DFT results

Task: estimate the r2SCAN+U result for monoclinic FePO4 (remark: without LO-TO splitting).
Answer: highest Γ-point phonon frequency 1206 cm⁻¹

Q: What does HSEsol give for chalcopyrite CdSnP2 (remark: without LO-TO splitting)?
A: The highest Γ-point phonon frequency is 361 cm⁻¹.

Task: estimate the r2SCANh result for LiCaAlN2 in P2_1/c (remark: without LO-TO splitting).
Answer: highest Γ-point phonon frequency 716 cm⁻¹

Q: What does r2SCANh give for Ag2HgSiTe2Se2 in C2 (remark: without LO-TO splitting)?
A: The highest Γ-point phonon frequency is 394 cm⁻¹.

Q: What does r2SCAN give for Rb2Zn2O3 in C2/m (remark: without LO-TO splitting)?
A: The highest Γ-point phonon frequency is 654 cm⁻¹.

Experiment gives Cu2CdGeS4 (Pmn21) a highest zone-centre phonon of 388 cm⁻¹ (powder, 295 K, micro-Raman).
Task: estimate the r2SCANh result for wurtzite-stannite Cu2CdGeS4 in Pmn2_1 (remark: without LO-TO splitting).
Answer: highest Γ-point phonon frequency 401 cm⁻¹

Q: What does r2SCANh give for thortveitite-type In2Ge2O7 in C2/m (remark: without LO-TO splitting)?
A: The highest Γ-point phonon frequency is 1040 cm⁻¹.

Q: What does r2SCAN+D4 give for AlGeTe3 in R-3 (remark: without LO-TO splitting)?
A: The highest Γ-point phonon frequency is 295 cm⁻¹.

Task: estimate the r2SCAN+rVV10 result for AgZn2InTe4 in I-42m (remark: without LO-TO splitting).
Answer: highest Γ-point phonon frequency 181 cm⁻¹

Task: estimate the r2SCANh result for ZnGaAsS in R3m (remark: without LO-TO splitting).
Answer: highest Γ-point phonon frequency 314 cm⁻¹

Task: estimate the r2SCANh result for AgZn2GaSe4 in I-4 (remark: without LO-TO splitting).
Answer: highest Γ-point phonon frequency 243 cm⁻¹

Q: What does r2SCANh give for NdBiO2Cl2 in P4mm (remark: without LO-TO splitting)?
A: The highest Γ-point phonon frequency is 491 cm⁻¹.

Q: What does r2SCAN0 give for cryolite-type K3YF6 in P2_1/c (remark: without LO-TO splitting)?
A: The highest Γ-point phonon frequency is 473 cm⁻¹.

As measured, BaZrO3 (Pm-3m) has a highest zone-centre phonon of 516 cm⁻¹ (cubic perovskite, single crystal, infrared reflectivity with Kramers-Kronig analysis).
Q: What does B3LYP give for cubic perovskite BaZrO3 (remark: without LO-TO splitting)?
A: The highest Γ-point phonon frequency is 480 cm⁻¹.

Q: What does r2SCAN+D4 give for GeSiSe3 in P2_1/c (remark: without LO-TO splitting)?
A: The highest Γ-point phonon frequency is 478 cm⁻¹.

Q: What does r2SCANh give for GaSb3O6 in Cc (remark: without LO-TO splitting)?
A: The highest Γ-point phonon frequency is 774 cm⁻¹.

Q: What does r2SCAN give for CaAl2O4 in P21/c (remark: without LO-TO splitting)?
A: The highest Γ-point phonon frequency is 893 cm⁻¹.

Q: What does HSE06 give for Mg2V2O7 in C2/c (remark: without LO-TO splitting)?
A: The highest Γ-point phonon frequency is 1026 cm⁻¹.

Q: What does r2SCANh give for TiSn2O4 in P42/mbc (remark: without LO-TO splitting)?
A: The highest Γ-point phonon frequency is 670 cm⁻¹.

Q: What does r2SCAN+U give for SrV4O9 in P4/n (remark: without LO-TO splitting)?
A: The highest Γ-point phonon frequency is 1035 cm⁻¹.

Task: estimate the HSE06 result for Zn3Ta2O8 in C2/c (remark: without LO-TO splitting).
Answer: highest Γ-point phonon frequency 834 cm⁻¹

Q: What does r2SCAN+U give for BaSrNiWO6 in F-43m (remark: without LO-TO splitting)?
A: The highest Γ-point phonon frequency is 842 cm⁻¹.

Task: estimate the r2SCAN result for Gd2MgO4 in Pnma (remark: without LO-TO splitting).
Answer: highest Γ-point phonon frequency 678 cm⁻¹

In the lab, La2O3 (P-3m1) shows a highest zone-centre phonon of 408 cm⁻¹ (single crystal, Raman spectroscopy).
Q: What does r2SCANh give for hexagonal La2O3 (remark: without LO-TO splitting)?
A: The highest Γ-point phonon frequency is 448 cm⁻¹.